First-principles data

crystal, symmetry, case, observed, method, remark, result
BaI6K2Sn, "R3, rhombohedral", at p = 4 GPa, -, optB86b-vdW, -, theoretical minimum direct energy gap 2.714 eV
Sb3S3O, P63/m, -, -, PBEsol, doubtful, average DOS within approximately ±0.4 eV of the Fermi level 0.277 states/eV per atom
C32H34N2O2S2, "P-1, triclinic", -, "a = 5.055, b = 8.317, c = 16.473 Å (single crystal, 173 K, single-crystal X-ray diffraction, on the paper's own axes)", r2SCAN+D3(BJ), doubtful: two programs disagree under rVV10, unit-cell edge length c 15.84 Å
CuFeIr6, "P4/mmm, tetragonal", uniaxial strain ∥ [110]: -3.6%, -, rVV10, -, theoretical band gap 0.00 eV
AuZn3, "Pmm2, orthorhombic", -, "AuZn3 (primitive cubic, Pm-3n): band gap = 0 eV (a metal, no gap)", HSEsol, -, theoretical band gap 0.00 eV
Fe6SnSi, P4/mmm, +3.6% uniaxial strain along [110], -, v2-sregTM, -, average DOS within approximately ±0.2 eV of the Fermi level 0.795 states/eV per atom; electron spin polarization in an energy window around EF -26.31 %; maximum site-projected spin moment 2.618 Bohr magnetons
Ag2CuSn, "P3m1, trigonal", -, -, r²SCAN, -, mean atomic volume 18.1 A^3/atom
Cd4HgMgSe4Te2, "Pmm2, orthorhombic", at p = 1.5 GPa, -, HSE06, -, theoretical band gap 1.20 eV
Cu2Ga3Zn3, "R32, rhombohedral", -, -, LDA, -, mean atomic volume 13.6 A^3/atom
InSc2Zr, "P4/mmm, tetragonal", -, -, HSE12s, -, Debye temperature derived from elastic moduli 341.6 K
Al5CoPt4, "P4/mmm, tetragonal", -, -, r²SCAN, -, magnetization M 0.09 μ_B/atom
Al2Ti2O7, C2/c, -, -, r²SCAN, -, min. O–1NN distance 1.755 Å; longest center-to-vertex distance in the O coordination polyhedron 1.972 Å
BaGe2, "P6/mmm, hexagonal", -, -, PET-OMat-S (machine-learned potential), -, E_form -0.50 eV/atom
AuBr6Cu, "R-3, rhombohedral", "-3% equibiaxial strain in (0001), other strain components zero", -, r²SCAN, -, mean distance to the closest neighbouring atom 2.522 Å; min. Au–1NN distance 2.560 Å; longest center-to-vertex distance in the Au coordination polyhedron 2.560 Å
S4Sn3Te2, "P3m1, trigonal", +2% (0001) biaxial strain, -, r2SCAN+D3(BJ), -, average DOS within approximately ±0.2 eV of the Fermi level 0.173 states/eV per atom; E_strain 6.637 meV/atom; mean in-plane stress σ∥ (positive = tensile) 2.057 GPa
I2Sr2Te, "R-3m, rhombohedral", -, -, LDA, -, mean atomic volume 38.8 A^3/atom
wurtzite InN, -, -, volume = 15.39 Å³/atom (diffraction), PBEsol, -, mean atomic volume 15.5 A^3/atom
TaWAl6, C2/m, -, -, PBEsol, -, average Ta-site bond length (12 nearest neighbors) 2.803 Å
NOSn6, "R-3, rhombohedral", -, -, HSE06, -, mean atomic volume 21.5 A^3/atom
SrCaZr2O6, P4/mmm, -, -, r²SCAN, -, E_form -3.52 eV/atom
Au2In, P63/mmc, -, -, r²SCAN, -, average DOS within approximately ±0.2 eV of the Fermi level 0.252 states/eV per atom
Al5As2In2P5, "R3m, rhombohedral", -, -, HSE06, -, theoretical minimum direct energy gap 2.420 eV
InLaN8Sc6, "C2/m, monoclinic", -, -, LDA, doubtful: it includes the strain energy of another functional's geometry, E_form -1.84 eV/atom
Ge7C, P-43m, -, -, PBEsol, -, mean atomic volume 19.8 A^3/atom
C, "I4/mmm, tetragonal", -, C (Fd-3m): volume = 5.67 Å³/atom (diffraction), r2SCAN+D3(BJ), -, mean atomic volume 7.3 A^3/atom
BaCu2Si, "R3m, rhombohedral", -, -, r²SCAN, -, average DOS within approximately ±0.2 eV of the Fermi level 0.486 states/eV per atom; avg. Fermi velocity vF 4.691 10⁵ m/s
AuPdS4V2, "P-3m1, trigonal", -, -, PET-MAD-S 1.6 (machine-learned potential), -, mean atomic volume 16.4 A^3/atom
Mo3S6Te2Ti, "P3m1, trigonal", +0.8% (0001) biaxial strain, -, rev-vdW-DF2, -, average DOS within approximately ±0.4 eV of the Fermi level 0.247 states/eV per atom; E_strain 1.527 meV/atom; mean in-plane stress σ∥ (positive = tensile) 1.670 GPa
CGe3Si2, "P3m1, trigonal", -1% (10-10) biaxial strain, -, r²SCAN, -, theoretical band gap 0.00 eV
C6Cl2N2S4, P21/c, -, "a = 3.85, b = 7.958, c = 15.528 Å (293 K, X-ray diffraction, on the paper's own axes)", r2SCAN+D3(BJ), -, lattice constant a 3.823 Å; b lattice parameter 7.920 Å; unit-cell edge length c 15.47 Å; ρ_calc 2.132 g/cm³; mean distance to the closest neighbouring atom 1.490 Å; conventional unit cell angle β 95.95 degrees
Ir3AgCu2, P3m1, -, -, MACE-MPA-0 (machine-learned potential), -, lowest Γ-point phonon frequency excluding acoustic modes (imaginary reported as negative) 34.76 cm^-1
Co2Ni3, "C2/c, monoclinic", -, -, MACE-MPA-0 (machine-learned potential), -, E_form 0.00 eV/atom